Simulation summary

Cd2SSe in R3m, rhombohedral, neutral O_i, 48-atom cell
functional: HSE06 hybrid DFT
calculated widest gap in the density of states around EF: 1.512 eV
calculated electronic gap between occupied and empty levels: 1.512 eV

BaZnO2 (barium zinc oxide) in Pnma, orthorhombic, F_O (3-fold site), 1 in 16
functional: r2SCAN meta-GGA
calculated widest gap in the density of states around EF: 2.628 eV
calculated electronic gap between occupied and empty levels: 0.000 eV

Sn2TiO4 in P42/mbc, tetragonal, Rh_Ti, 1 in 4
functional: r2SCAN+rVV10
calculated widest gap in the density of states around EF: 0.922 eV
calculated electronic gap between occupied and empty levels: 0.000 eV
measured: undoped Sn2TiO4 (P42/mbc): band gap 1.5 eV (powder, surface photovoltage spectroscopy)

alpha-Zn3P2 in P42/nmc
functional: SCAN+rVV10
calculated widest gap in the density of states around EF: 0.608 eV
calculated electronic gap between occupied and empty levels: 0.608 eV
measured: band gap 1.5 eV (tetragonal, direct)

Ag3TeSe3Br in R3m, rhombohedral, P_Se, 1 in 12
functional: HSE06 hybrid DFT
calculated widest gap in the density of states around EF: 0.852 eV
calculated electronic gap between occupied and empty levels: 0.852 eV
total magnetization of the cell: 1 Bohr magnetons
highest spin moment of any atom: 0.391 Bohr magnetons

In5P2AsSb2 in F222, orthorhombic, Fe_In (next to 4 Sb), 1 in 15
functional: HISS
calculated widest gap in the density of states around EF: 0.359 eV
calculated electronic gap between occupied and empty levels: 0.000 eV
total magnetization of the cell: 3 Bohr magnetons
highest spin moment of any atom: 3.420 Bohr magnetons

Sn2Ge2STe3 in Pm, monoclinic, neutral Ge_Sn (2-fold site), 32-atom cell
functional: HSE06 hybrid DFT
calculated widest gap in the density of states around EF: 0.837 eV
calculated electronic gap between occupied and empty levels: 0.837 eV

P2S5 in C2/c
functional: DD-r2SCANH
calculated widest gap in the density of states around EF: 3.399 eV
calculated electronic gap between occupied and empty levels: 3.399 eV

Rb2SeCl6 in Fm-3m, cubic, S_Se, 1 in 4
functional: GW (G0W0 from PBEsol)
calculated widest gap in the density of states around EF: 3.886 eV
calculated electronic gap between occupied and empty levels: 3.886 eV

GaS (gallium monosulfide) in R-3m, rhombohedral, Li_S, 1 in 14
functional: DFT-LDA
remark: doubtful: the moment doesn't fit the electron count, so bands are partly filled on this k-mesh
calculated widest gap in the density of states around EF: 0.782 eV
calculated electronic gap between occupied and empty levels: 0.000 eV
measured: GaS (3-layer polytype, R-3m): band gap 2.55 eV (film, room-temperature photoluminescence)

Po2Bi2Se in R-3m, rhombohedral, neutral Po_Se, 35-atom cell
functional: HSE06+D3(BJ)
calculated widest gap in the density of states around EF: 0.327 eV
calculated electronic gap between occupied and empty levels: 0.327 eV

Al5P3AsSb in R3m, rhombohedral
functional: HISS
calculated widest gap in the density of states around EF: 0.935 eV
calculated electronic gap between occupied and empty levels: 0.935 eV

Ga2Al5As2Sb5 in R3m
functional: HSE06 hybrid DFT
calculated widest gap in the density of states around EF: 0.966 eV
calculated electronic gap between occupied and empty levels: 0.966 eV

Co4B6O13 in I-43m, cubic
functional: HSE06 hybrid DFT
remark: not the ground state
calculated widest gap in the density of states around EF: 4.587 eV
calculated electronic gap between occupied and empty levels: 4.587 eV
highest spin moment of any atom: 2.625 Bohr magnetons

Y4AlSiNO8 in P21/c, monoclinic, S_N, 1 in 4
functional: revPBE0
calculated widest gap in the density of states around EF: 3.123 eV
calculated electronic gap between occupied and empty levels: 2.456 eV
total magnetization of the cell: 1 Bohr magnetons
highest spin moment of any atom: 0.104 Bohr magnetons
measured: undoped Y4AlSiNO8 (P21/c): band gap 4.56 eV (powder, 295 K, diffuse reflectance)

GaAl3P2As2 in R3m, neutral Cu interstitial, 32-atom cell
functional: optPBE-vdW
calculated widest gap in the density of states around EF: 0.972 eV
calculated electronic gap between occupied and empty levels: 0.000 eV